cubic spinel CdIn2O4: theory against experiment

### Density
| source | value | notes |
|---|---|---|
| r2SCAN meta-GGA | 6.93 g/cm³ | calculated |
| r²SCAN+U | 6.93 g/cm³ | calculated |
| GGA-PBEsol | 6.908 g/cm³ | calculated |
| GGA-PBE | 6.638 g/cm³ | calculated |
| r²SCAN+rVV10 | 6.99 g/cm³ | calculated |
| HSE06 hybrid DFT | 6.95 g/cm³ | calculated |
| experiment | 6.92 g/cm³ | spinel, powder |

### Lattice constant a
| source | value | notes |
|---|---|---|
| revPBE | 9.383 Å | calculated |
| GGA-PBE | 9.318 Å | calculated |
| rVV10 | 9.342 Å | calculated |
| r²SCAN+D3 | 9.175 Å | calculated |
| HSE06 hybrid DFT | 9.19 Å | calculated |
| HSEsol | 9.109 Å | calculated |
| GGA-PBEsol | 9.191 Å | calculated |
| r2SCAN meta-GGA | 9.201 Å | calculated |
| MS2 | 9.196 Å | calculated |
| revTPSS | 9.237 Å | calculated |
| vdW-DF2 | 9.479 Å | calculated |
| AM05 | 9.2 Å | calculated |
| PBE0 | 9.19 Å | calculated |
| DFT-LDA | 9.092 Å | calculated |
| experiment | 9.167 Å | spinel |
| experiment | 9.115 Å | spinel |
| experiment | 9.165 Å | spinel |

### Volume
| source | value | notes |
|---|---|---|
| MS1 | 14.18 Å³/atom | calculated |
| GGA-PBE | 14.51 Å³/atom | calculated |
| rVV10 | 14.56 Å³/atom | calculated |
| vdW-DF-C09 | 14.13 Å³/atom | calculated |
| MS2 | 13.89 Å³/atom | calculated |
| WC | 13.86 Å³/atom | calculated |
| vdW-DF-cx | 14.23 Å³/atom | calculated |
| RPBE | 14.88 Å³/atom | calculated |
| DFT-LDA | 13.67 Å³/atom | calculated |
| GGA-PBEsol | 13.86 Å³/atom | calculated |
| r2SCAN meta-GGA | 13.91 Å³/atom | calculated |
| HSE06 hybrid DFT | 13.86 Å³/atom | calculated |
| revPBE | 14.75 Å³/atom | calculated |
| PBE0 | 13.85 Å³/atom | calculated |
| experiment | 13.75 Å³/atom | diffraction |